Within TASK, Hf₂SnS₄Se₂ [P3m1] is found to have a computed direct band gap of 2.127 eV. Within r2SCAN+D3(BJ), C2H3CuClN [P21/m] is found to have a computed direct band gap of 2.925 eV. Within HSE06+D3, CCl₄ [Fdd2] is found to have a computed direct band gap of 6.229 eV and a directional harmonic mean hole mass ⟨1/mh*⟩⁻¹ of 4.953 m0. BeHg₆Te₇ (beryllium mercury telluride) [R3] was studied in HSEsol, where its computed direct band gap equals 0.414 eV. Within PBEsol, ScSbIn₂O₆ [R3] is found to have a computed direct band gap of 1.686 eV. Within r2SCAN, ReO3-type ScF₃ (-1% uniaxial strain along [110]) is found to have a computed direct band gap of 7.754 eV. HfSiO₄ [F4̄3m] was studied in GW (G₀W₀@PBE), where its computed direct band gap equals 7.060 eV. Within HSE06, Y₂NOCl [P3m1] is found to have a computed direct band gap of 4.133 eV. Within DD-PBE0, PAt3 [R-3] is found to have a computed direct band gap of 1.773 eV. Within HSE06+D3(BJ), WMoAs₂Br₂ [P3m1] (-1% biaxial strain in the (0001) plane) is found to have a computed direct band gap of 1.548 eV. Within GLLB-SC, H₂Ca₂O₃ [P3̄m1] (-1.6% uniaxial strain along [11-20]) is found to have a computed direct band gap of 7.726 eV. 8H-SiC [P63mc] (+1.8% shear strain between [11-20] and [1-100]) was studied in HSE06, where its computed direct band gap equals 3.832 eV, its median optical transition energy equals 8.888 eV, its strain energy Es equals 2.130 meV per atom and its shearing stress (τ) equals 3.693 GPa. As measured, unstrained SiC (cubic, F-43m) has a smallest direct gap of 6.0 eV (300 K). Within TASK, YTa3O9 [Pnma] is found to have a computed direct band gap of 3.787 eV. SbCl₅ [P2₁/c] (at 2 GPa) was studied in HISS, where its computed direct band gap equals 3.578 eV and its directional harmonic mean hole mass ⟨1/mh*⟩⁻¹ equals 2.015 m0. Within DSH, C2H5NO2 [P1] (at 4 GPa) is found to have a computed direct band gap of 9.365 eV. Sr₃V₂O₈ (strontium vanadium oxide) [C2] was studied in r2SCAN, where its computed direct band gap equals 4.227 eV. When Sr3V2O8 (R-3m) is measured, the band gap is 3.45 eV (powder, 295 K, UV-visible diffuse reflectance). keatite (SiO₂) [P4₃2₁2] (+1.5% uniaxial strain along [001], other dimensions held) was studied in HSE06, where its computed direct band gap equals 7.463 eV. When unstrained SiO2 (P42/mnm) is measured, the optical gap is 8.75 eV (single crystal, 290 K, optical absorption threshold). La₃SO₃ [R3̄] was studied in vdW-DF-C09, where its computed direct band gap equals 0.398 eV. AgYPo₂ [R3̄m] was studied in HSE06, where its computed direct band gap equals 1.726 eV. Within sX-LDA, B₆As₅Sb [Pm] (-3% biaxial strain in the (100) plane) is found to have a computed direct band gap of 1.271 eV. Within HSE06+D3, Ga3AlSe3S [P3m1] (-0.75% biaxial strain in the (0001) plane) is found to have a computed direct band gap of 2.461 eV, a strain energy Es of 1.263 meV per atom and a mean in-plane stress σ∥ (positive = tensile) of -0.996 GPa. Within HSEsol, RbAlAsH [P6₃mc] is found to have a computed direct band gap of 2.959 eV and a directional harmonic mean hole mass ⟨1/mh*⟩⁻¹ of 0.359 m0. ScGaAl₂N₄ (scandium gallium aluminum nitride) [C2/m] was studied in HSE06, where its computed direct band gap equals 3.411 eV and its directional harmonic mean hole mass ⟨1/mh*⟩⁻¹ equals 0.517 m0. Within HSE06+D3(BJ), Sn₃TeSe₅ [R3] is found to have a computed direct band gap of 1.153 eV. Within HSE06, InGaWO₆ (indium gallium tungsten oxide) [P3̄1c] (-1% uniaxial strain along [0001]) is found to have a computed direct band gap of 4.282 eV, a strain energy Es of 0.672 meV per atom and a uniaxial stress (tension positive) of -1.656 GPa. ZnTe (zinc telluride) (+3.6% shear strain between [110] and [001]) was studied in r2SCAN, where its computed direct band gap equals 1.659 eV. Measurements on unstrained ZnTe (F-43m) find a band gap of 2.26 eV (298 K). ordered Mg₀.₇₅Zn₀.₂₅S [P4̄3m] was studied in r2SCAN, where its computed direct band gap equals 3.591 eV. Pb₄SnSTe₄ [I4/mmm] (-1.6% uniaxial strain along [001]) was studied in PBEsol, where its computed direct band gap equals 0.176 eV. Within PBEsol, Sr₂Sc₂O₅ (strontium scandium oxide) [P4/mmm] is found to have a computed direct band gap of 2.050 eV. Within DD-r2SCANH, LiCd2ScTe4 [I-42m] is found to have a computed direct band gap of 2.923 eV. Ba2GaSbO6 [Fm-3m] was studied in PBEsol, where its computed direct band gap equals 0.421 eV. Cs3TaSeTe3 [R3m] was studied in revM11, where its computed direct band gap equals 6.571 eV.